Calculated properties

MS-B86bl predicts that rhombohedral KIrS2 [R-3m, No. 166] has a ΔHf of -0.29 eV/atom.
PET-OMAD-S (machine-learned potential) gives orthorhombic MgCa2S3 [Immm, No. 71] a ΔHf of -1.95 eV/atom.
optB88-vdW gives AuAsTe4 [C2/m] (remark: doubtful: it includes the strain energy of another functional's geometry) a ΔHf of 0.00 eV/atom.
r2SCAN predicts that Mg6RhIn2 [P-62m] has a ΔHf of -0.25 eV/atom.
MACE-MPA-0 (machine-learned potential) gives tetragonal Zr2Co [I4/mcm, No. 140] a ΔHf of -0.26 eV/atom. When it is measured, the formation enthalpy is -79.3 kJ/mol (by direct synthesis calorimetry).
rVV10 gives rhombohedral Li2ReBr6 [R-3, No. 148] (remark: not the ground state) a ΔHf of -1.13 eV/atom.
HSE06 predicts that tetragonal TaPt2Ag [I4/mmm, No. 139] has a ΔHf of -0.50 eV/atom.
PBEsol gives CsRbHfBr6 [I-4] a ΔHf of -1.81 eV/atom.
RPA@r2SCAN gives orthorhombic Ta2MoVC4 [Pmm2, No. 25] (remark: doubtful: it includes the strain energy of another functional's geometry) a ΔHf of -0.18 eV/atom.
HSE06 gives orthorhombic Hf2TiSi6 [C222, No. 21] (remark: doubtful: it includes the strain energy of another functional's geometry) a ΔHf of -0.50 eV/atom.
MACE-MPA-0 (machine-learned potential) predicts that tetragonal V4WRu [P4/mmm, No. 123] has a ΔHf of -0.21 eV/atom.
r2SCAN+rVV10 gives orthorhombic ScAgHfS4 [Imma, No. 74] a ΔHf of -1.69 eV/atom.
MACE-MPA-0 (machine-learned potential) predicts that orthorhombic V5Ru [Cmmm, No. 65] has a ΔHf of -0.22 eV/atom.
LDA predicts that orthorhombic Sr2PdO4 [Cmmm, No. 65] has a ΔHf of -2.11 eV/atom.
HSE06 predicts that tetragonal RbAgCdTe2 [I-4m2, No. 119] has a ΔHf of -0.70 eV/atom.
r2SCAN+SOC gives orthorhombic Pb3ZnSn2Te6 [Amm2, No. 38] (remark: doubtful: it includes the strain energy of another functional's geometry) a ΔHf of -0.29 eV/atom.